Li2HOI [Pnma, No. 62]; LAK; volume 19.1 Å^3/atom; vs measured: volume 19.12 Å³/atom (diffraction)
SiGe [I-4m2, No. 119], +3% uniaxial strain along [110]; WC; minimum optical phonon frequency ω_min at the Γ point (imaginary modes negative) 80.35 cm⁻¹
Mo4S3Se4Te [Pm, No. 6], +0.5% uniaxial strain along [010]; GFN1-xTB (tight binding) (remark: doubtful: it relaxed to a cell whose proportions differ from the given one's by over 8%); calculated smallest valence-to-conduction band gap at the same k-point 1.167 eV
GeSi2N4 [Pm, No. 6], -3.6% biaxial strain in the (100) plane, other dimensions held; LDA; avg. in-plane stress (+ = tension) -21.99 GPa
intermetallic Ti5Nb [Pmm2, No. 25], -3% biaxial strain in the (001) plane; GGA-PBEsol; distance from Ti to its farthest first-shell neighbor 3.069 Å; strain component in the direction normal to (001) 2.564 %
niobium platinum silicide NbPtSi [F-43m, No. 216]; MACE-MPA-0 (machine-learned potential); minimum optical phonon frequency ω_min at the Γ point (imaginary modes negative) 183.0 cm⁻¹
HfZr3N4 [Cmmm]; r²SCAN; a-axis length 6.469 Å; cell parameter along the b axis 9.141 Å; unit cell dimension c 3.228 Å; theoretical density 8.842 g/cc; mean NN distance 2.264 Å; shortest Zr nearest-neighbour distance 2.285 Å
Sr2HfSnO6 [I4/m]; GGA-PBE; heat of formation -2.82 eV/atom
monoclinic magnesium tungsten oxide; mBJ (remark: doubtful); directionally averaged hole effective mass (harmonic mean) 3.032 mₑ
CrNbO4 (chromium orthoniobate) [I-4m2, No. 119]; LDA; mean density of states in a window of roughly ±0.2 eV centred on EF 0.127 states/eV per atom; degree of spin polarisation around EF 68.54 %; largest local spin magnetic moment μ_spin 2.686 Bohr magnetons
Sn2CGe [P-4m2, No. 115], at 1.5 GPa; LDA; volume 20.3 Å^3/atom
pyrochlore cadmium pyrotantalate, -1.5% biaxial strain in the (001) plane; CHGNet 0.3.0 (machine-learned potential); volume 13.0 Å^3/atom; vs measured: unstrained Cd2Ta2O7 (Fd-3m): volume 12.71 Å³/atom (diffraction)
L12 MnNi3; GGA-PBE; mean density of states in a window of roughly ±0.2 eV centred on EF 0.974 states/eV per atom; mean carrier speed at the Fermi energy 2.738 10⁵ m/s; degree of spin polarisation around EF 0.50 %; largest local spin magnetic moment μ_spin 3.193 Bohr magnetons; vs measured: ordered moment 3.18 μB (powder, for Mn, ordered, W = 0.905, neutron diffraction)
Mg2TiHfO6 [R3]; GGA-PBEsol; VRH shear modulus G 82.75 GPa; E_Hill 212.3 GPa; single-crystal elastic constant C11 315.1 GPa; single-crystal elastic constant C12 142.9 GPa; single-crystal elastic constant C13 85.35 GPa
Al4P3As [Amm2, No. 38]; GFN1-xTB (tight binding); compression modulus 70 GPa
CdZnSeTe [R3m, No. 160], +1% uniaxial strain along [1-100]; PET-MAD-S 1.6 (machine-learned potential) (remark: without LO-TO splitting); highest Γ-point phonon frequency 203 cm⁻¹
SrCaGaNbO6 [I-4, No. 82]; HSE06@PBE; calculated smallest valence-to-conduction band gap at the same k-point 5.574 eV
SiO2 [C2]; GLLB-SC; effective mass of electrons 0.64 mₑ; vs measured: SiO2 (amorphous): electron mass 0.5 m_e (film, tunnelling effective mass, thermally grown thin oxide, Fowler-Nordheim tunnelling)
zirconium tungsten oxide ZrWO5 [Pm, No. 6], +2% biaxial strain in the (001) plane, other dimensions held; GLLB-SC; calculated band gap 2.25 eV
magnesium lead oxide MgPbO2 [P4mm, No. 99]; rev-vdW-DF2; effective mass of electrons 0.39 mₑ
GaAl2N2Sb [P2_1, No. 4]; PET-OMat-S (machine-learned potential); heat of formation -0.48 eV/atom
EuMn6Sn4Ge2 [P6/mmm]; PBE+U; largest local spin magnetic moment μ_spin 6.740 Bohr magnetons
intermetallic Co2In [P6_3/mmc, No. 194], at 16 GPa; WC; calculated band gap 0.00 eV
ruthenium gold aluminum boride Ru3AuAlB7 [Pm, No. 6], +1% biaxial strain in the (001) plane; WC; mean density of states in a window of roughly ±0.4 eV centred on EF 0.285 states/eV per atom
CuAu-ordered Ga2PAs [P-4m2]; GGA-PBE; a-axis length 3.977 Å; unit cell dimension c 5.624 Å; theoretical density 4.581 g/cc; mean NN distance 2.421 Å; shortest As nearest-neighbour distance 2.465 Å; distance from As to its farthest first-shell neighbor 2.465 Å
copper tin oxide CuSn3O4 [P4mm, No. 99]; LDA (remark: doubtful: it includes the strain energy of another functional's geometry); heat of formation -1.29 eV/atom
rhenium vanadium sulfide ReVS4 [P-6m2, No. 187]; MS2; mean density of states in a window of roughly ±0.2 eV centred on EF 0.877 states/eV per atom
V2GeO4F2 [Pnma, No. 62]; GGA-PBEsol; heat of formation -2.28 eV/atom
hcp rhenium; PET-OMAD-S (machine-learned potential) (remark: without LO-TO splitting); highest Γ-point phonon frequency 147 cm⁻¹
TaAs (tantalum monoarsenide) [I4_1md, No. 109]; GGA-PBE; compression modulus 176 GPa
Pb2TeS [Imma, No. 74]; SCAN; mean density of states in a window of roughly ±0.2 eV centred on EF 0.182 states/eV per atom
CdZnSSe [P3m1, No. 156], at 4 GPa; GGA-PBEsol; a-axis length 3.919 Å; unit cell dimension c 6.630 Å; theoretical density 5.439 g/cc; mean NN distance 2.387 Å; shortest Cd nearest-neighbour distance 2.455 Å; distance from Cd to its farthest first-shell neighbor 2.536 Å